Q: What does PET-OMat-S (machine-learned potential) give for InGaAs2 in P3m1?
A: The shear modulus (Hill average) is 28.56 GPa, the Young's modulus (Hill average) is 71.80 GPa, the elastic constant C11 is 88.19 GPa, the elastic constant C12 is 34.37 GPa, the elastic constant C13 is 21.77 GPa and the elastic constant C33 is 111.3 GPa.

Q: What does WC give for Na2MgSn in P63/mmc (uniaxially strained by -1% along [0001])?
A: The volume is 27.4 Å³/atom.
Experiment gives unstrained Na2MgSn (P63/mmc) a volume of 27.85 Å³/atom (293 K, diffraction).

Task: estimate the rSCAN result for Cr3Si-type Ti3Hg.
Answer: density of states within about 0.2 eV of the Fermi level 0.768 states/eV per atom

Q: What does PET-OMat-S (machine-learned potential) give for FeGa2Se4 in P-42m (remark: not the ground state)?
A: The volume is 24.7 Å³/atom.

Q: What does RPBE give for Ga4Al4N5P3 in Pm (remark: doubtful: it includes the strain energy of another functional's geometry)?
A: The formation energy is -0.52 eV/atom.

Task: estimate the DFT (LDA) result for FeCo2Ni in P4/mmm.
Answer: density of states within about 0.2 eV of the Fermi level 1.315 states/eV per atom, mean Fermi velocity 2.559 10⁵ m/s, spin polarisation near the Fermi level -42.82 % and largest spin moment on one atom 2.183 μB

Task: estimate the DFT-PBEsol result for Ba2FeTaO6 in P4/mmm (9 GPa).
Answer: change in volume -5.860 %

Task: estimate the GW (G0W0 from PBE) result for CdHgBr4 in P-4m2 (+1.5% biaxial strain in the (001) plane, other dimensions held).
Answer: calculated smallest direct gap 3.189 eV